Simulation summary

crystal, space group, case, theory, average volume per atom [A^3/atom], experiment
CaCdPCl, Pmm2, -, RPBE, 25.6, -
TiMoS4, Cm, -, PBE+D3(BJ), 17.3, -
ScGaS3, P3m1, under 0.5 GPa, PBE+D3(BJ), 20.7, -
InAlO3, R-3, -, r²SCAN, 10.5, -
ordered CdS0.5Se0.5, P-4m2, "P-4m2 ordering, 67% unlike pairs", r²SCAN, 27.1, -
HfGeO4 (hafnium germanate), I-4m2, -, CHGNet 0.3.0 (machine-learned potential), 12.6, HfGeO4 (I41/a): volume = 10.34 Å³/atom (diffraction)
Mo2SSe2Te, P3m1, -, LDA, 19.6, -
Cs6CuAgO2, P-6m2, -, PET-OMat-S (machine-learned potential), 42.7, -